Simulation summary

Task: estimate the r2SCAN+SOC result for orthorhombic Ta₃Nb₂C₅ (Immm, orthorhombic).
Answer: N(E) within ~0.2 eV of EF 0.320 states/eV per atom

Q: What does DFT-LDA give for tetragonal Al₈Sn (I4/mmm, tetragonal)?
A: The mean atomic volume is 16.9 Å^3/atom.

Task: estimate the PBEsol+DMFT result for Cu3Au-type Ni₃In.
Answer: theoretical Eg 0.00 eV
Experiment gives Ni3In (P63/mmc) a band gap of 0 eV (a metal, no gap).

Task: estimate the HSE06 hybrid DFT result for hexagonal VNi₇ (P6̄m2, hexagonal) (on the lattice of HfNi7) (remark: doubtful).
Answer: spin polarisation in the vicinity of the Fermi level 6.02 %

Q: What does rev-vdW-DF2 give for WMo2O8 (P-3m1) (+3% biaxial strain in the (001) plane, other dimensions held)?
A: The N(E) within ~0.4 eV of EF is 0.318 states/eV per atom and the average in-plane stress (σxx + σyy)/2 (tensile > 0) is 5.287 GPa.

Task: estimate the r2SCAN meta-GGA result for rhombohedral MgCdC₂N₄ (R3̄m, rhombohedral).
Answer: hole effective mass (harmonic mean over directions) 1.205 m₀, arithmetic mean of the Voigt and Reuss shear moduli 24.99 GPa, VRH Young's modulus 69.31 GPa, elastic stiffness constant C11 129.8 GPa and elastic stiffness constant C12 56.11 GPa

Task: estimate the rMS-RPBEl result for full-Heusler ZrCo₂Ga (+2% biaxial strain in the (001) plane, other dimensions held).
Answer: magnetic moment per atom 0.25 μB/atom

Task: estimate the DFT (PBEsol) result for orthorhombic CaCu₃O₄ (Cmmm, orthorhombic) (-1.5% uniaxial strain along [010]) (remark: doubtful).
Answer: mean atomic volume 11.8 Å^3/atom

Q: What does r2SCAN meta-GGA give for RhAgP2O8 (C2/m) (+3% biaxial strain in the (001) plane, other dimensions held) (remark: doubtful)?
A: The N(E) within ~0.4 eV of EF is 0.445 states/eV per atom.

Q: What does WC give for Yb3InC (Pm-3m) (remark: doubtful: differences from other cells or methods may come from unequal k-meshes, smearings or other settings)?
A: The N(E) within ~0.2 eV of EF is 2.809 states/eV per atom.

Q: What does r2SCAN meta-GGA give for Mg2Cd3ZnSe6 (P2/m)?
A: The ΔHf is -0.87 eV/atom.

Q: What does DFT (PBEsol) give for KCdCrBr6 (P312)?
A: The highest spin moment of any atom is 2.877 Bohr magnetons, the magnetocrystalline anisotropy energy E_MCA (positive favors an easy axis) is 0.000 meV/atom, the uniaxial magnetocrystalline anisotropy constant Ku (positive for easy axis) is 0.001 MJ/m³ and the atomic orbital magnetic moment (most magnetic element) is 0.019 Bohr magnetons.

Q: What does r2SCAN meta-GGA give for CaCuO2 (Cmmm) (at 8 GPa)?
A: The lattice parameter a is 5.323 Å, the unit-cell edge length b is 10.86 Å, the c-axis length is 3.052 Å, the density ρ is 5.106 g/cc, the average nearest-neighbor distance ⟨dNN⟩ is 2.032 Å and the smallest first-neighbour distance of calcium is 2.379 Å.

Q: What does PET-OMat-S (machine-learned potential) give for tetragonal RuPt₄Zn (P4/mmm, tetragonal)?
A: The K0 is 224 GPa.

Q: What does MACE-MPA-0 (machine-learned potential) give for cubic MoCo₄Pt (F4̄3m, cubic)?
A: The longitudinal acoustic velocity (polycrystalline average) is 5.431 km/s, the aggregate shear-wave velocity VS is 2.920 km/s and the θD from elastic constants is 423.4 K.

Q: What does HSE06 hybrid DFT give for Sc4GeSe3 (Cmmm)?
A: The K0 is 85 GPa.